Simulation summary

Hg2PCl (space group P3m1) by PBE+D3(BJ) -> density 6.829 g/cm³, mean distance to the nearest neighbour 2.555 Å, lattice constant a 4.305 Å, lattice constant c 7.084 Å, mean distance from the Hg site to its first shell of neighbours 2.634 Å
ordered Nb0.5Ta0.5Ga3 (space group C2/m) by PBE -> volume 16.1 Å³/atom
L12 TiPd3 (space group Pm-3m) by LDA -> formation energy -0.69 eV/atom; vs experiment: TiPd3 (P63/mmc): formation enthalpy = -260 kJ/mol, or -0.6737 eV/atom (powder, direct synthesis calorimetry)
anatase hafnium(IV) oxide by MACE-MPA-0 (machine-learned potential) -> volume 14.2 Å³/atom; vs experiment: HfO2 (P21/c): volume = 11.53 Å³/atom (diffraction)
C3 Nb2 Ta1 (space group R32), +3% uniaxial strain along [0001] by PBEsol -> mean transverse strain -0.553 %
As3 Ga2 In1 (space group P3m1) by r2SCAN -> shear modulus (Hill average) 38.16 GPa, Young's modulus (Hill average) 95.77 GPa, elastic constant C11 118.6 GPa, elastic constant C12 39.69 GPa, elastic constant C13 32.99 GPa
indium gallium zinc oxide (InGaZnO4) (space group R3m) by CHGNet 0.3.0 (machine-learned potential) (remark: without LO-TO splitting) -> highest zone-center phonon frequency 569 cm-1
TlBiS2 (space group P-6m2) by PET-OMAD-S (machine-learned potential) -> formation energy -0.12 eV/atom